How well do first-principles methods describe KNaS2O7 (P-1)?

Volume. In the lab it is 14.00 Å³/atom (diffraction). Calculations give 13.38 Å³/atom with r2SCAN+rVV10 and 13.87 Å³/atom with DFT-r2SCAN.